Simulation summary

vdW-DF-cx predicts that dhcp palladium (under uniaxial strain of -0.8% in the [11-20] direction) has an average volume per atom of 14.6 Å³/atom. Measurements on unstrained Pd (Fm-3m) find a volume of 14.75 Å³/atom (diffraction).
DFT-PBEsol gives InAgZr6 (space group Pm-3, no. 200) a B0 of 110 GPa.
DFT-PBEsol predicts that AlGa2AgLa (space group Imm2, no. 44) has a lowest Γ-point phonon frequency excluding acoustic modes (imaginary reported as negative) of 73.26 1/cm, an electron-phonon interaction constant lambda of 0.282 and an electron mean free path at 300 K of 11.28 nm.
MS0 predicts that K3TeO3F3 (space group R3, no. 146) has a calculated band gap of 3.28 eV.
DFT-HSE06 predicts that ordered Sn0.5Ge0.5 (space group R-3m, no. 166) (at p = 0.5 GPa) has a calculated band gap of 0.00 eV.
SevenNet-l3i5 (machine-learned potential) predicts that Al2PtNb (space group P4/mmm, no. 123) ([001] axis strained by +1.5%, remaining dimensions unchanged) has an energy relative to the unstrained structure of 1.892 meV atom⁻¹ and a stress along the uniaxial loading direction (positive for tension) of 2.546 GPa.
DFT-r2SCAN gives Ga5B3Sb8 (space group R3m, no. 160) a formation enthalpy of 0.13 eV/atom.
DFT-PBEsol gives AlGa2YN4 (space group Pmm2, no. 25) an average volume per atom of 12.5 Å³/atom.